Computed values

Crystal & Symmetry & System & Functional & Remark & Result & measured \\
\hline
HfPtZnCu & I-4m2 & - & DFT-PBEsol & - & density 13.78 g/cm³; mean distance to the nearest neighbour 2.761 Å; lattice constant a 3.976 Å; lattice constant c 7.662 Å; mean distance from the Zn site to its 12 nearest neighbours 2.778 Å & - \\
Y2In2Se3S3 & Cm & - & DFT (LDA) & doubtful: it includes the strain energy of another functional's geometry & formation energy -1.27 eV/atom & - \\
KZn2Cd2As3 & R-3m & - & SevenNet-l3i5 (machine-learned potential) & - & shear modulus (Hill average) 13.95 GPa; Young's modulus (Hill average) 36.75 GPa; elastic constant C11 65.58 GPa; elastic constant C12 34.84 GPa; elastic constant C13 18.15 GPa; elastic constant C33 42.29 GPa & - \\
δ-NiIn & - & - & DFT (LDA) & - & density of states within about 0.4 eV of the Fermi level 0.456 states/eV per atom & - \\
Rb2Sb2STeSe2 & P1 & - & DFT-PBEsol & - & mean electronic relative permittivity 6.771; long-wavelength refractive index (mean over directions) 2.602 & - \\
Ba3Zn2P4 & C2/m & - & DFT (LDA) & - & calculated band gap 0.00 eV & - \\
Cs2SiAsP & Ima2 & - & r²SCANh & - & energy of mixing from Cs2SiP2 and Cs2SiAs2 in the Ibam structure 2.294 meV/atom & - \\
Mg2GeSiSb4 & I-4 & - & DFT-PBEsol & - & electron effective mass 0.36 m_e & - \\
Ca4Ir3RhAg2 & Cm & - & MACE-MPA-0 (machine-learned potential) & - & formation energy -0.30 eV/atom & - \\
TaNbRh4Al6 & I4/mmm & - & DFT-r2SCAN & - & volume 14.3 Å³/atom & - \\
CsLi2F3 & I4/mmm & - & DFT-r2SCAN & - & formation energy -3.01 eV/atom & - \\
SnMoS3Te & P3m1 & - & rVV10 & - & volume 24.0 Å³/atom & - \\
W3B2 & P4/mbm & - & r²SCAN+SOC & - & density of states within about 0.2 eV of the Fermi level 0.388 states/eV per atom & - \\
CsSn4Bi3 & P4/mmm & - & DFT-PBEsol & - & lowest optical phonon at the zone centre (negative if imaginary) 20.81 cm⁻¹ & - \\
monoclinic Cu2SiS3 & - & +3% biaxial strain parallel to (001) & SCAN+rVV10 & - & calculated smallest direct gap 1.454 eV & unstrained Cu2SiS3 (Cc): band gap 2.56 eV (powder) \\
InSb3STeSe4 & Cm & - & r²SCAN+D3(BJ) & - & density 5.707 g/cm³; mean distance to the nearest neighbour 2.699 Å; lattice constant a 19.59 Å; lattice constant b 4.016 Å; lattice constant c 7.113 Å; β of the conventional cell 96.58 ° & - \\